According to DFT (PBEsol), Sn2Si in I41/amd, tetragonal has a bulk elastic modulus of 66 GPa. According to DFT (PBEsol), 3C-silicon carbide (under uniaxial strain of -2.4% in the [110] direction) has a bulk elastic modulus of 237 GPa. Measurements on unstrained SiC (β (3C), F-43m) find a bulk modulus of 225 GPa (298 K, from elastic constants). At the PET-OMat-S (machine-learned potential) level, HfTi3Al2C2 in P3m1, trigonal shows a bulk elastic modulus of 133 GPa. According to DFT (PBE), silicon (P = 2 GPa) has a bulk elastic modulus of 97 GPa. Measurements on Si (Fd-3m) at ambient pressure find a bulk modulus of 98.8 GPa (isothermal). At the PET-OMAD-S (machine-learned potential) level, zircon-type YAsO4 in I41/amd shows a bulk elastic modulus of 133 GPa. When it is measured, the bulk modulus is 142 GPa (zircon, powder, 300 K, high-pressure XRD). At the DFT (PBE) level, TaNb3 in Fm-3m shows a bulk elastic modulus of 176 GPa. According to DFT (PBEsol), Cd2SeTe in P-4m2, tetragonal has a bulk elastic modulus of 46 GPa. At the DFT (PBEsol) level, NbZrN2 in P4/nmm, tetragonal shows a bulk elastic modulus of 293 GPa. At the DFT-LDA level, LiCu2Al in Fm-3m, cubic shows a bulk elastic modulus of 107 GPa. According to PET-OMAD-S (machine-learned potential), Na4ICl3 in Pm-3m has a bulk elastic modulus of 22 GPa. At the DFT (PBEsol) level, B2NP in P3m1, trigonal (under uniaxial strain of +2.4% in the [1-100] direction) shows a bulk elastic modulus of 207 GPa. At the DFT (PBEsol) level, TiWRuAl in F-43m shows a bulk elastic modulus of 211 GPa. At the PET-OMAD-S (machine-learned potential) level, TaW3 in Cmmm, orthorhombic shows a bulk elastic modulus of 262 GPa. According to DFT (PBEsol), Mo2SiP in P-6m2, hexagonal has a bulk elastic modulus of 225 GPa. At the PET-OMAD-S (machine-learned potential) level, Ir2P in Fm-3m shows a bulk elastic modulus of 290 GPa. Measurements on it find a bulk modulus of 306 GPa (cubic anti-fluorite (CaF2-type), 300 K, synchrotron powder XRD in diamond anvil cell). At the DFT (PBEsol) level, B1 lead telluride shows a bulk elastic modulus of 45 GPa. Experimentally, PbTe (Fm-3m) has a bulk modulus of 39.8 GPa.